DFT results

According to DFT (r2SCAN), BaCa₃Ge₈ [R32, No. 155] has a volume of 24.7 Å³ per atom.

At the DFT (PBEsol) level, Rb₂CsKAg₄S₄ [C2/m, No. 12] (-1% biaxial strain in the (100) plane) shows a volume of 26.0 Å³ per atom.

According to SevenNet-l3i5+D3(BJ) (machine-learned potential), ScHBrI [R3m, No. 160] has a volume of 21.7 Å³ per atom.

At the DFT-LDA level, Zr₃CuZn₂ [P4/mmm, No. 123] shows a volume of 16.8 Å³ per atom.

According to AM05, Sr2NiCuSb2 [P-6m2] has a volume of 25.1 Å³ per atom.

At the DFT (r2SCAN) level, Sr₂MgGa₇ [C222, No. 21] shows a volume of 21.4 Å³ per atom.

At the DFT (r2SCAN) level, MgPbPAs [I2₁2₁2₁, No. 24] shows a volume of 27.8 Å³ per atom.

According to hybrid DFT (HSE06), stannite-type CZGeS has a volume of 18.9 Å³ per atom.

At the DFT (PBEsol) level, GaAl₂As₃ [I4̄m2, No. 119] (-1.2% biaxial strain in the (110) plane) shows a volume of 22.6 Å³ per atom.

According to PET-OMAD-S (machine-learned potential), ScPd₆Sb [P4/mmm, No. 123] has a volume of 15.5 Å³ per atom.

According to DFT (PBEsol), Cd₄ZnS₄Se [R3m, No. 160] (+3.6% biaxial strain in the (0001) plane) has a volume of 25.2 Å³ per atom.

At the PBEsol+D3 level, CaOCl [C2/m] shows a volume of 18.4 Å³ per atom.

At the DFT-LDA level, MgCdHgS₃ [Cm, No. 8] shows a volume of 23.8 Å³ per atom.

According to BEEF-vdW, BaCaIrAgN [Imma, No. 74] (+0.5% biaxial strain in the (001) plane) has a volume of 23.5 Å³ per atom.

At the TM level, Ag3TiAl4 [P4/mmm] shows a volume of 16.0 Å³ per atom.

At the PET-OMAD-S (machine-learned potential) level, HfPdSn [Cmcm, No. 63] shows a volume of 18.4 Å³ per atom. Measurements on HfPdSn (F-43m) find a volume of 20.83 Å³/atom (diffraction).

According to DFT (r2SCAN), pyrite-type SiN₂ (-1.2% biaxial strain in the (001) plane) has a volume of 7.2 Å³ per atom.

According to hybrid DFT (HSE06), Mg₂HfZn₆ [P6/mmm, No. 191] has a volume of 17.1 Å³ per atom.

According to hybrid DFT (HSE06), RbK₃Cu₄O₄ [Imm2, No. 44] has a volume of 22.7 Å³ per atom.

At the DFT (PBEsol) level, SrRu₂GeP [I4mm, No. 107] shows a volume of 17.8 Å³ per atom.

According to MS-PBEl, SrLaZnIn [F4̄3m, No. 216] has a volume of 30.4 Å³ per atom.

At the PET-OMAD-S (machine-learned potential) level, RhRuAl₂ [Fm3̄m, No. 225] shows a volume of 13.1 Å³ per atom.

At the BEEF-vdW level, Ca₃La₃Rh₃PdPt₂ [C2, No. 5] shows a volume of 24.2 Å³ per atom.

At the hybrid DFT (HSE06) level, orthorhombic Cu2GeSe3 [Imm2] (+1% biaxial strain in the (010) plane) shows a volume of 22.1 Å³ per atom. In the lab, unstrained Cu2GeSe3 (Cc) shows a volume of 21.48 Å³/atom (293 K, diffraction).